{"compound": "WC-type molybdenum phosphide", "method": "PET-MAD-S 1.6 (machine-learned potential)", "formation energy [eV per atom]": -0.70}
{"compound": "HfCoNiSi2", "space_group": "I-4m2", "system": "(100) surface, 3.7 Å film", "method": "DFT (LDA)", "density of states within about 0.2 eV of the Fermi level [states/eV per atom]": 0.616}
{"compound": "rhombohedral ordered Sn0.5Ge0.5S0.5Te0.5(11-20) surface", "space_group": "R3m", "system": "8.2 Å thick film", "method": "HSE06@PBE", "ionization energy [eV]": 4.87}
{"compound": "orthorhombic ordered Mg0.25Cd0.25Zn0.5O", "space_group": "Amm2", "method": "DFT-PBE", "formation energy [eV per atom]": -1.57}
{"compound": "rhombohedral ordered Ga1.5Al0.5O3", "space_group": "R3", "system": "neutral vacancy on the Al sublattice, 40-atom cell, chemical potentials of the pure elements", "method": "DFT (LDA)", "remark": "doubtful: it includes the strain energy of another functional's geometry", "formation energy [eV]": 12.44}
{"compound": "monoclinic ordered Hf0.8Zr0.2C(110) surface", "space_group": "C2/m", "system": "9.3 Å thick film", "method": "DFT-r2SCAN", "density of states within about 0.2 eV of the Fermi level [states/eV per atom]": 0.199}
{"compound": "cubic Sn7C", "space_group": "P-43m", "method": "DFT-PBE", "density of states within about 0.4 eV of the Fermi level [states/eV per atom]": 0.376}
{"compound": "orthorhombic Ti3W3Ir2", "space_group": "Pmm2", "method": "DFT-PBEsol", "formation energy [eV per atom]": -0.43}
{"compound": "wurtzite InP", "space_group": "P63mc", "system": "(10-10) surface, 3.6 Å film", "method": "HSE06@PBE", "ionization energy [eV]": 5.74, "measured": "InP (F-43m): ionisation energy 5.7 eV (sum of gap and electron affinity)"}
{"compound": "rock-salt sodium bromide", "method": "DFT-r2SCAN", "calculated smallest direct gap [eV]": 5.055, "measured": "band gap 7.1 eV"}
{"compound": "orthorhombic TiWO5(100) surface", "space_group": "Pmn21", "system": "7.6 Å thick film", "method": "DFT-r2SCAN", "ionization energy [eV]": 7.34}
{"compound": "AlBN2", "space_group": "Cm", "system": "Zn substituting for B (site 3 of 3), 11.1% Zn", "method": "PBE+D3(BJ)", "largest spin moment on one atom [μB]": 0.205}